PBEsol+D3(BJ) predicts that the (110) surface of chalcopyrite CdGeAs2 (6.3 Å thick) has an ionization potential (IP) of 5.12 eV.
PBE predicts that the (100) surface of Ge2Si (C2/m) (18.0 Å slab, dangling bonds saturated with H) has an ionization potential (IP) of 4.38 eV.
PBEsol predicts that the (001) surface of Si (C2/m) (11.1 Å slab, dangling bonds saturated with H) has an ionization potential (IP) of 4.86 eV.
PBEsol gives the (11-20) surface of InTiAs2 (P3m1) (6.3 Å film) an ionization potential (IP) of 4.92 eV.
HSE06@PBE gives the (10-10) surface of wurtzite ZnS (13.3 Å thick) an ionization potential (IP) of 6.84 eV. Experiment gives ZnS (phase not stated) an ionisation energy of 7.5 eV (photothreshold).
HSE06@PBE predicts that the (11-20) surface of AlBNP (P3m1) (9.5 Å thick) has an ionization potential (IP) of 5.49 eV.
PBE+D3 gives a sheet of InGaS2 (P-3m1) (4 layers) an ionization potential (IP) of 5.80 eV.
r2SCAN gives the (110) surface of rock-salt CaS (Fm-3m) (10.0 Å film) an ionization potential (IP) of 4.49 eV.
PBE gives a (11-20) film of YNaF4 (roughly 8 Å in thickness, a {110} face of the cubic parent, outermost yttrium substituted with thallium) an ionization potential (IP) of 7.71 eV.
HSE06@PBE gives the (110) surface of AlSb (F-43m) (6.6 Å thick) an ionization potential (IP) of 5.24 eV. In experiments on it, the ionisation energy is 5.22 eV ((110) face).
PBE gives the (110) surface of zinc-blende GaP (F-43m) (15.4 Å film) an ionization potential (IP) of 5.34 eV. In experiments on it, the ionisation energy is 6.01 eV ((110) face).
AM05 predicts that a sheet of InTe has an ionization potential (IP) of 5.34 eV.
revTPSS gives the (100) surface of mixed-valence perovskite AuCsBr3 (7.9 Å thick) an ionization potential (IP) of 6.47 eV.
r²SCAN+D3(BJ) gives a sheet of monoclinic InSe (C2/m) (2 layers) an ionization potential (IP) of 5.65 eV.
PBE0@PBE predicts that the (10-10) surface of wurtzite GaAs (7.0 Å thick) has an ionization potential (IP) of 5.72 eV. In the lab, GaAs (F-43m) shows an ionisation energy of 5.5 eV (photoemission threshold).
LDA gives the (10-10) surface of α-quartz SiO2 (5.7 Å thick) an ionization potential (IP) of 8.58 eV. As measured, SiO2 (amorphous) has an ionisation energy of 9.4 eV.
LDA gives the (11-20) surface of InGaNAs (P3m1) (3.5 Å film) an ionization potential (IP) of 5.33 eV.
PBE+D3(BJ) gives a sheet of MoWSe4 (C2/m) (3-layer) an ionization potential (IP) of 4.91 eV.
PBE+D3(BJ) gives a sheet of Bi2Te2S (R-3m) (2 layers) an ionization potential (IP) of 5.10 eV.
HSE06@PBE predicts that the (11-20) surface of HCdOCl (P63mc) (7.3 Å thick) has an ionization potential (IP) of 8.40 eV.
r2SCAN gives the (11-20) surface of wurtzite InP (P63mc) (6.3 Å film) an ionization potential (IP) of 5.70 eV. As measured, InP (F-43m) has an ionisation energy of 5.75 eV.
PBEsol gives the (110) surface of rock-salt LiCl (Fm-3m) (10.7 Å film) an ionization potential (IP) of 6.71 eV.
LDA predicts that the (0001) surface of beta-Ge3N4 (P63/m) (7.8 Å thick) has an ionization potential (IP) of 6.16 eV.
PBEsol predicts that the (110) surface of V2CaO6 (C2/m) (6.8 Å thick) has an ionization potential (IP) of 7.52 eV.
HSE06@PBE predicts that a sheet of PbSe (Cmcm) (2-layer) has an ionization potential (IP) of 4.78 eV.
PBE predicts that the (11-20) surface of 2H-InAs (4.4 Å thick) has an ionization potential (IP) of 5.29 eV. As measured, InAs (F-43m) has an ionisation energy of 5.31 eV (photothreshold).
LDA predicts that the (010) surface of GeSi2N4 (P21/m) (5.9 Å thick) has an ionization potential (IP) of 6.44 eV.
PBEsol predicts that the (001) surface of TiZrO4 (P2/c) (5.1 Å thick) has an ionization potential (IP) of 5.99 eV.
PBEsol predicts that the (11-20) surface of TlAlPAs (P3m1) (10.3 Å film) has an ionization potential (IP) of 4.97 eV.
rVV10 gives a sheet of 2H-MoTe2 (P63/mmc) (2 layers) an ionization potential (IP) of 4.94 eV. In experiments on MoTe2 (P63/mmc), the ionisation energy is 4.9 eV ((0001) face, photoemission).
r²SCAN+rVV10 predicts that the (100) surface of Al3Ga2Sb5 (C2) (4.9 Å thick) has an ionization potential (IP) of 4.67 eV.
PBEsol predicts that the (010) surface of Al2O3 (Pbcn) (4.8 Å film) has an ionization potential (IP) of 6.27 eV.